First-principles data

We ran r2SCAN meta-GGA on monoclinic Ca1 Pd2 Sn2 (C2/m) and found that its imaginary part of the interband dielectric function at 0.5 eV is 33, its imaginary part of the interband dielectric function at 0.75 eV is 27, its imaginary part of the interband dielectric function at 1 eV is 26, its imaginary part of the interband dielectric function at 1.25 eV is 21, its imaginary part of the interband dielectric function at 1.5 eV is 19 and its imaginary part of the interband dielectric function at 2 eV is 14.

As measured, B1 F15 O3 Te3 (P63/m) has a volume of 15.40 Å³/atom (diffraction). When hexagonal B1 F15 O3 Te3 (P63/m) is calculated with r2SCAN+rVV10, the mean atomic volume is 13.7 A^3/atom.

We ran r2SCAN meta-GGA on Pt2SnSb (Pmma) and found that its resistivity × MFP, worst axis is 13.4 ×10⁻¹⁶ Ω m².

When triclinic Cl14 Cs1 Hf1 (P1) is calculated with r2SCAN+rVV10, the net spin moment is 0.06 Bohr magnetons per atom.

When tetragonal Ba4 Bi1 Se2 (I41/amd) is calculated with r2SCAN+rVV10, the average QTAIM charge of Ba is 1.26 e, the average QTAIM charge of Bi is -2.02 e and the average QTAIM charge of Se is -1.52 e.

We ran r2SCAN+rVV10 on tetragonal Au1 Ba2 Pd3 Sb4 (P-4m2) and found that its formation energy from the elements is -0.83 eV per atom.

We ran r2SCAN meta-GGA on orthorhombic La5 Pd6 (Cmmm) and found that its resistivity × MFP, worst axis is 24.8 ×10⁻¹⁶ Ω m².

We ran r2SCAN+rVV10 shifted to the HSE06 gap on tetragonal As1 Li2 Na1 Se4 (I-42m) and found that its calculated optical absorption onset relative to Eg is 0.84 eV, its direct absorption onset at α = 10 μm⁻¹ is 3.01 eV, its α_direct at λ = 589 nm is 0.080 per μm and its maximum theoretical PV efficiency for a 0.5-micrometer-thick absorber (direct absorption only) is 9.0 %.